DFT results

Q: What does rev-vdW-DF2 give for Al2RaBr6 [R3, #146]?
A: The theoretical direct band gap is 3.545 eV.

Task: estimate the PET-MAD-S 1.6 (machine-learned potential) result for Sc2InYN4 [P4mm].
Answer: second-order elastic constant C44 128.5 GPa, ν (Hill average) 0.213, longitudinal wave velocity of the polycrystalline aggregate 7.545 km s⁻¹, S-wave velocity of the polycrystalline material 4.555 km s⁻¹ and Debye characteristic temperature from elastic data 644.6 K

Task: estimate the BLYP result for CdSiP2 (cadmium silicon phosphide) [I-42d, #122] (+1.5% uniaxial deformation along [100]).
Answer: average volume per atom 23.3 Å^3/atom

Q: What does PET-OMAD-S (machine-learned potential) give for TiSiC2 [R3m, #160] (at p = 1.5 GPa)?
A: The average volume per atom is 11.5 Å^3/atom.

Task: estimate the HSE06 result for Zn4HgTe4S [I-4, #82].
Answer: formation energy per atom -0.59 eV/atom

Task: estimate the GFN1-xTB (tight binding) result for B4N2AsP [Pm].
Answer: lowest zone-center optical phonon frequency (negative if imaginary) 172.0 cm^-1

Experiment gives ReO3 (Pm-3m) a plasma energy of 5.5 eV (by Drude analysis of optical data, on a bulk sample). Experiment gives unstrained ReO3 (Pm-3m) a plasma energy of 5.5 eV.
Task: estimate the PBEsol result for cubic ReO3 [Pm-3m] (+1.5% uniaxial strain along [111], other dimensions held).
Answer: mean density of states in a window of roughly ±0.2 eV centred on EF 0.223 states/eV per atom, average electron speed at the Fermi level 8.587 10⁵ m/s, directionally averaged bare plasma frequency 5.739 eV, intraband plasma energy for polarisation parallel to the basal plane 5.710 eV, Drude plasma energy ħω_p along the c axis 5.797 eV and directionally averaged resistivity–mean free path product 13.14 10⁻¹⁶ Ω m²

Experiment gives unstrained TaS2 (2H, P63/mmc) a highest zone-centre phonon of 400 cm⁻¹ (Raman spectroscopy).
Q: What does r2SCAN+D3(BJ) give for 1T-tantalum(IV) sulfide ((0001) plane strained biaxially by +1.2%) (remark: without LO-TO splitting)?
A: The highest Γ-point phonon frequency is 376 cm^-1.

Task: estimate the PBEsol result for In4PAs2Sb [I-4, #82].
Answer: bulk modulus K 54 GPa

Task: estimate the PBEsol result for In3ZnPTe3Se [P1, #1].
Answer: average volume per atom 29.8 Å^3/atom

Task: estimate the HSE06 result for RbWF6 (rubidium hexafluorotungstate(V)) [R-3, #148] (remark: without LO-TO splitting).
Answer: highest Γ-point phonon frequency 702 cm^-1

Task: estimate the PBEsol result for Al4GaPSb4 [R3m, #160].
Answer: formation energy per atom -0.16 eV/atom

Q: What does r²SCAN give for ordered ZnSe0.5Te0.5 [R3m, #160]?
A: The calculated density is 5.468 g/cm^3, the avg. NN distance rNN is 2.516 angstrom, the cell length a is 4.171 angstrom, the unit-cell edge length c is 40.79 angstrom and the average of the 4 shortest interatomic distances from the Zn site is 2.554 angstrom.

Q: What does r²SCAN give for ordered ZnS0.8Te0.2 [P3m1, #156] (uniaxial [1-100] strain of -3%, laterally clamped)?
A: The lowest zone-center optical phonon frequency (negative if imaginary) is 22.51 cm^-1.

Task: estimate the r²SCAN result for AlPd2Y [R-3m, #166].
Answer: resistivity ρ at 300 K 12.5 μΩ cm

Q: What does HSE06 give for SnCuZr4C2 [P-6m2, #187] (remark: doubtful: it includes the strain energy of another functional's geometry)?
A: The formation energy per atom is -0.69 eV/atom.

Task: estimate the EAM (force field) result for Pt5W [R32, #155].
Answer: bulk modulus K 229 GPa

Experimentally, Ga2Ru (Fddd) has a formation enthalpy of -123 kJ/mol, or -0.425 eV per atom (give or take 0.017, by direct synthesis calorimetry).
Q: What does r2SCAN+D3(BJ) give for Ga2Ru [P4/mmm, #123]?
A: The formation energy per atom is -0.34 eV/atom.

Task: estimate the HSE06 result for CaPdO3 [C2/m].
Answer: theoretical direct band gap 3.323 eV

Q: What does MN15-L give for K2NiF4-type Ba2RuO4 [I4/mmm]?
A: The theoretical band gap Eg is 0.00 eV.

Task: estimate the AM05 result for Ga3AgRh2 [P4/mmm, #123].
Answer: formation energy per atom -0.45 eV/atom

Q: What does HSE06+BSE give for MgCN2 (magnesium cyanamide) [P63/mmc, #194] (uniaxial [1-100] strain of -3.6%, laterally clamped)?
A: The electron–hole binding energy of the lowest direct excitonic state is 1.177 eV and the RI at 589 nm (incl. excitons) is 1.936.

Task: estimate the r²SCAN result for Ga2AlAs2Sb5 [R3m] (remark: without LO-TO splitting).
Answer: highest Γ-point phonon frequency 299 cm^-1

Q: What does PBEsol give for SrB2HfO6 [R-3c, #167] (constrained to the BaB2HfO6 lattice)?
A: The lowest zone-center optical phonon frequency (negative if imaginary) is 36.22 cm^-1, the direction-averaged optical dielectric constant is 3.318, the n∞ (orientational average) is 1.822 and the ne − no is -0.165.